{"formula": "Heusler TiRu2Al", "sg": "Fm-3m", "case": "on the lattice of WRu2Al", "xc": "PBE", "density of states within about 0.2 eV of the Fermi energy [states/eV per atom]": 0.925, "avg. Fermi velocity vF [10⁵ m/s]": 3.232}
{"formula": "vacancy-ordered double perovskite Cs2GeCl6", "sg": "Fm-3m", "case": "fixed Cs2SnCl6 cell", "xc": "r2SCAN", "average nearest-neighbor distance ⟨dNN⟩ [Å]": 2.628, "average distance from the Ge site to its 6 nearest neighbors [Å]": 2.318}
{"formula": "SrAg5", "sg": "P6/mmm", "xc": "PBEsol", "density of states within about 0.2 eV of the Fermi energy [states/eV per atom]": 0.409}
{"formula": "TiAgCuAl", "sg": "P4mm", "xc": "SevenNet-0 (machine-learned potential)", "remark": "doubtful: it relaxed to a cell whose proportions differ from the given one's by over 8%", "heat of formation [eV per atom]": -0.2}
{"formula": "wurtzite BP", "case": "+1.6% equibiaxial strain in (11-20)", "xc": "LDA", "electron effective mass [mₑ]": 0.34, "experimental value": "unstrained BP (zincblende, F-43m): electron mass 0.67 m_e (300 K)"}
{"formula": "sinoite (Si2N2O)", "case": "uniaxial strain ∥ [010]: +2%", "xc": "PET-OMat-S (machine-learned potential)", "average lattice thermal conductivity at 300 K [W m-1 K-1]": 68.37, "average lattice thermal conductivity of the isotopically pure crystal at 300 K [W m-1 K-1]": 69.39}
{"formula": "HfP2", "sg": "P6/mmm", "xc": "r2SCAN", "density of states within about 0.2 eV of the Fermi energy [states/eV per atom]": 0.566, "avg. Fermi velocity vF [10⁵ m/s]": 7.941}
{"formula": "Pd3Rh", "sg": "Pm-3m", "xc": "PET-OMAD-S (machine-learned potential)", "compression modulus [GPa]": 210}
{"formula": "ordered W0.5Mo0.5Si2", "sg": "Cmmm", "xc": "PET-MAD-S 1.6 (machine-learned potential)", "Voigt–Reuss–Hill shear modulus [GPa]": 176.3, "isotropic Young's modulus in the Voigt–Reuss–Hill (VRH) scheme [GPa]": 407.5, "νH": 0.156, "longitudinal wave speed cL in a polycrystal [km s⁻¹]": 7.277, "S-wave velocity of the polycrystalline material [km s⁻¹]": 4.647, "elastic Debye temperature θD [K]": 641.8}
{"formula": "AlSb", "sg": "F-43m", "xc": "HSE06", "theoretical band gap [eV]": 1.7, "experimental value": "band gap 1.65 eV (indirect)"}
{"formula": "Ru3Pt", "sg": "P-6m2", "xc": "PBEsol", "volume [Å^3/atom]": 14}
{"formula": "NbRh", "sg": "P4/mmm", "xc": "PET-OMAD-S (machine-learned potential)", "volume [Å^3/atom]": 15, "experimental value": "volume 15.38 Å³/atom (diffraction)"}